Simulation summary

Crystal	Symmetry	Case	Theory	Remark	Atomic volume [Å³ per atom]	expt.
MnPtSb	F-43m	-	PBE	-	20	volume 19.86 Å³/atom (diffraction)
ZrV2Nb2N5	Imm2, no. 44	-	PBE	-	10	-
Cs2SiF6	Fm-3m	at 10 GPa	PBE	-	16	Cs2SiF6 (Fm-3m) at ambient pressure: volume 19.52 Å³/atom (diffraction)
body-centered cubic Ru	-	-	r2SCAN	-	14	Ru (P63/mmc): volume 13.57 Å³/atom (diffraction)
ordered Hf0.5Zr0.5MoO4	Pmmm, no. 47	-	PET-OMat-S (machine-learned potential)	-	11	-
Sr2SeSO2	Cm, no. 8	-	SevenNet-0 (machine-learned potential)	doubtful: the cells may differ in a second way, such as a distortion that only some of them made, so their differences needn't come from the stated change	23	-
rock-salt ZrC	Fm-3m	+0.8% biaxial strain in the (110) plane	PET-MAD-S 1.6 (machine-learned potential)	-	13	unstrained ZrC (Fm-3m): volume 12.98 Å³/atom (298 K, diffraction)
ordered HgSe0.25Te0.75	R3m, no. 160	+0.5% uniaxial strain along [0001]	AM05	-	34	-